DFT results

lanthanum silver selenide LaAg5Se4 (space group C2/m, No. 12), -1.6% biaxial strain in the (100) plane / SG4 / volume 22.8 Å³ per atom
Cs3MoO3H3 (space group R3) / DFT-PBEsol / volume 19.7 Å³ per atom
ordered Cd0.5Hg0.5VO3 (space group P1, No. 1), P1 order with 100% unlike pairs / DFT-PBEsol / volume 15.1 Å³ per atom
Zr5CdPb3 (space group P63/mcm), +0.5% biaxial strain in the (0001) plane / DFT-r2SCAN / volume 22.9 Å³ per atom
ordered Cs0.5Rb1.5PBr5 (space group Pmm2, No. 25), at 1 GPa / MACE-MPA-0 (machine-learned potential) / volume 35.9 Å³ per atom
C1 Ga2 N1 Y6 (space group P4/mmm, No. 123) / SevenNet-0 (machine-learned potential) / volume 22.5 Å³ per atom
C18H16N2O4 (space group P-1) / r2SCAN+D3(BJ)-ATM / volume 9.3 Å³ per atom [observed: volume = 9.92 Å³/atom (293 K, diffraction)]
lithium scandium niobium oxide LiSc2NbO6 (space group R3, No. 146) / DFT (LDA) / volume 11.0 Å³ per atom